PBE gives AlB3P4 [P-43m, no. 215] a bulk modulus K of 130 GPa.
PET-OMat-S (machine-learned potential) predicts that Sr2Ag2SiGe [Pmm2] (remark: doubtful: it relaxed to a cell whose proportions differ from the given one's by over 8%) has a bulk modulus K of 44 GPa.
As measured, InN (P63mc) has a bulk modulus of 126 GPa (powder). rSCAN gives wurtzite indium mononitride a bulk modulus K of 143 GPa.
PET-MAD-S 1.6 (machine-learned potential) predicts that B2S2Te [I41md] has a bulk modulus K of 72 GPa.
LDA+U gives ZnCd2Te3 [I-4m2, no. 119] a bulk modulus K of 49 GPa.
PET-OMAD-S (machine-learned potential) gives MoW2Se9 [Cmmm, no. 65] a bulk modulus K of 61 GPa.
PET-MAD-S 1.6 (machine-learned potential) gives B4NPAs2 [R3m, no. 160] a bulk modulus K of 170 GPa.
PET-OMat-S (machine-learned potential) predicts that dicobalt phosphide (Co2P) [Fm-3m, no. 225] has a bulk modulus K of 220 GPa.